Computed values

DFT-LDA predicts that the (11-20) surface of Ga3SbAs2 (space group P3m1) (10.4 Å film) has a valence band maximum below the vacuum level of 4.98 eV.
DFT (PBEsol) gives a (100)-oriented surface of Cd2ZnSe3 (space group I-4m2, tetragonal) (film 6.4 angstroms in thickness) a valence band maximum below the vacuum level of 5.64 eV.
DFT-LDA gives a sheet of WS2 (space group P63/mmc, hexagonal) (thickness of 2 layers) a valence band maximum below the vacuum level of 5.52 eV. Experiment gives WS2 (R3m) an ionisation energy of 5.74 eV (film, 1 layer).
DFT (PBEsol) gives the (11-20) surface of CdMgTe2 (space group P3m1) (11.4 Å film) a valence band maximum below the vacuum level of 5.60 eV.
rSCAN predicts that a (001)-oriented surface of LiScO2 (space group P41212, tetragonal) (film 9.9 angstroms in thickness) has a valence band maximum below the vacuum level of 5.29 eV.
HSE06@PBE gives a sheet of 3R-MoS2 (space group R3m) (3 layers) (remark: doubtful) a valence band maximum below the vacuum level of 5.49 eV. In the lab, MoS2 (2H monolayer, P63/mmc) shows an ionisation energy of 6.02 eV (monolayer, UPS).
DFT-LDA gives a sheet of BiSbTe3 (space group P21/m, monoclinic) (thickness of 2 layers) a valence band maximum below the vacuum level of 5.07 eV.
DFT (PBE) gives a sheet of GaSe a valence band maximum below the vacuum level of 5.83 eV.
DFT (PBE) predicts that a (001)-oriented surface of CaMoO4 (space group I41/a, tetragonal) (film 11.1 angstroms in thickness) has a valence band maximum below the vacuum level of 7.10 eV.
PBE+D3(BJ) gives a sheet of Ga2TeSe (space group P63mc, hexagonal) (thickness of 4 layers) (remark: doubtful) a valence band maximum below the vacuum level of 5.40 eV.
DFT (PBEsol) gives a (11-20)-oriented surface of In2CS (space group R3m, rhombohedral) (film 5.7 angstroms in thickness) a valence band maximum below the vacuum level of 4.78 eV.
HSE06@PBE gives a sheet of Sn3S4Se2 (space group Cm, monoclinic) (layer number N = 1) (remark: doubtful) a valence band maximum below the vacuum level of 6.60 eV.
DFT (r2SCAN) gives the (110) surface of HfSiO4 (space group F-43m) (8.7 Å film) a valence band maximum below the vacuum level of 6.02 eV.
DFT (PBE) predicts that a (110)-oriented surface of B3 AlAs (film 6.1 angstroms in thickness) has a valence band maximum below the vacuum level of 5.36 eV. Experimentally, AlAs (F-43m) has an ionisation energy of 6 eV.
PBE+D4 predicts that a (110) film of CdSe (approximately 13 Å thick, with S on the outermost Se sites) has a valence band maximum below the vacuum level of 5.81 eV.
PBE+D3(BJ) predicts that a sheet of Mo2S3Te (space group P21/m, monoclinic) (thickness of 2 layers) has a valence band maximum below the vacuum level of 5.88 eV.
DFT (PBE) gives a (110)-oriented surface of cubic BAs (space group F-43m, cubic) (film 11.9 angstroms in thickness) a valence band maximum below the vacuum level of 5.12 eV.
HSE06@PBE predicts that the (11-20) surface of Zr2N2S (space group P63/mmc) (7.1 Å film) has a valence band maximum below the vacuum level of 6.22 eV.
DFT-LDA gives a (010)-oriented surface of Ga3Al3As3Bi2Sb (space group Cm, monoclinic) (film 12.8 angstroms in thickness) a valence band maximum below the vacuum level of 4.66 eV.
HSE06@PBE gives a (110)-oriented surface of rutile MgF2 (film 9.8 angstroms in thickness) a valence band maximum below the vacuum level of 10.61 eV.
DFT-LDA gives the (11-20) surface of GaBP2 (space group R3m) (7.0 Å film) a valence band maximum below the vacuum level of 5.57 eV.
hybrid DFT (HSE06) gives a (11-20)-oriented surface of MgSnN2 (space group R3m, rhombohedral) (film 3.4 angstroms in thickness) a valence band maximum below the vacuum level of 6.11 eV.
DFT (PBEsol) predicts that a (010)-oriented surface of In2AlP3 (space group Cc, monoclinic) (film 3.5 angstroms in thickness) has a valence band maximum below the vacuum level of 5.53 eV.
HSE06@PBE predicts that a (100)-oriented surface of Mg2Cd2HgTeSe4 (space group C2, monoclinic) (film 19.4 angstroms in thickness) (remark: doubtful: the cells may differ in a second way, such as a distortion that only some of them made, so their differences needn't come from the stated change) has a valence band maximum below the vacuum level of 6.25 eV.